compound	symmetry	method	result	experiment
monoclinic strontium chromate	-	r2SCAN+SOC	E_g (r2SCAN+SOC) 3.12 eV	band gap = 2.44 eV
terbium tetraboride	P4/mbm, No. 127	r2SCAN meta-GGA	lightness in the CIE L*a*b* color space 65; a* value 7; colour coordinate b* 2; metric chroma C*_ab 8	-
SrAlIrO6	P312, No. 149	r2SCAN meta-GGA	log-log slope of magnetic moment versus volume 0.03; bulk modulus −V(∂P/∂V) 99.2 GPa	-
Ti5VZn4	P4/mmm, No. 123	r2SCAN meta-GGA	E_f -0.20 eV atom⁻¹	-
FrIrO3	P6_3/mmc, No. 194	r2SCAN meta-GGA	shear modulus 17.9 GPa; Young's modulus of elasticity 46.9 GPa; Poisson's ratio 0.31; theoretical density 8.12 g/cm3; bulk modulus −V(∂P/∂V) 31.8 GPa; universal anisotropy 8.4	-
ω-niobium	P6/mmm, No. 191	r2SCAN meta-GGA	volume 18.4 A^3/atom	Nb (Im-3m): volume = 17.98 Å³/atom (diffraction)
CaAgZnGa2	I-4m2	r2SCAN meta-GGA	400–700 nm absorption cross section per volume of a sphere in water in the small-particle limit 22 μm²/μm³; 700–1350 nm absorption cross section per volume of a sphere in water in the small-particle limit 6.0 μm²/μm³	-
RbIrTeO6	P312, No. 149	r2SCAN meta-GGA	calculated band gap 0.53 eV	-
SrFe4O8	P-1, No. 2	r2SCAN+U	shear modulus 44.8 GPa; Young's modulus of elasticity 115 GPa; Poisson's ratio 0.28; theoretical density 4.05 g/cm3; bulk modulus −V(∂P/∂V) 79.7 GPa; universal anisotropy 2.4	-
C4H4O3N2	P-1	r2SCAN+rVV10	C 2p orbital occupancy per atom 2.0; occupied C 2p band center relative to the valence band maximum -6.27 eV; H 1s orbital occupancy per atom 0.4; occupied H 1s band center relative to the valence band maximum -7.82 eV; O 2p orbital occupancy per atom 4.6; occupied O 2p band center relative to the valence band maximum -4.33 eV	-
NiFeGaO4	P4_122, No. 91	r2SCAN+U	⟨V_Bader⟩(Ni) 8.4 Å³; ⟨V_Bader⟩(Fe) 7.3 Å³; ⟨V_Bader⟩(Ga) 8.9 Å³; ⟨V_Bader⟩(O) 11.9 Å³	-
Tl2HfSnS5	Cmc2_1, No. 36	r2SCAN+rVV10	Sn 5p orbital occupancy per atom 2.0; S 3p orbital occupancy per atom 4.6; occupied S 3p band center relative to the valence band maximum -2.85 eV	-
MgHg2Cd2Te5	I-4m2	r2SCAN+rVV10 shifted to the HSE06 gap	refractive index at 589 nm (E ⊥ c) 3.15; n_c(589 nm) 3.11	-
YAu2Sb	R3m, No. 160	r2SCAN meta-GGA	⟨V_Bader⟩(Y) 15.8 Å³; ⟨V_Bader⟩(Au) 27.1 Å³; ⟨V_Bader⟩(Sb) 26.8 Å³	-
SrRhCuGe2	I-4m2	r2SCAN meta-GGA	interband part of Im ε(ω) at a photon energy of 3 eV 11; interband part of Im ε(ω) at a photon energy of 5 eV 6.9	-
Ni9RuAl2	P4/mmm, No. 123	r2SCAN meta-GGA	site-resolved magnetic moment (Ru) 1.62 μ_B; site-resolved magnetic moment (Al) -0.03 μ_B	-